Computed values

MACE-MPA-0 (machine-learned potential) run on Nb2CuCo (P4/mmm), -2% uniaxial strain along [110] finished: volume = 14.7 Å³ per atom
MACE-MPA-0 (machine-learned potential) run on Sn2GeSiO8 (No. 82) finished: volume = 10.4 Å³ per atom
PBEsol run on SnSSe (No. 160) finished: volume = 24.7 Å³ per atom
PBEsol run on CsAlSiO4 (P63) finished: volume = 16.1 Å³ per atom [experiment: CsAlSiO4 (Pna21): volume 16.22 Å³/atom (diffraction)]